DFT results

compound	symmetry	method	result	lab value
NaAuTe	P63/mmc	PET-OMAD-S (machine-learned potential)	heat of formation -0.46 eV per atom	-
Tc	Fm-3m	DFT-PBEsol	average volume per atom 14.1 Å3/atom	Tc (P63/mmc): volume = 14.30 Å³/atom (diffraction)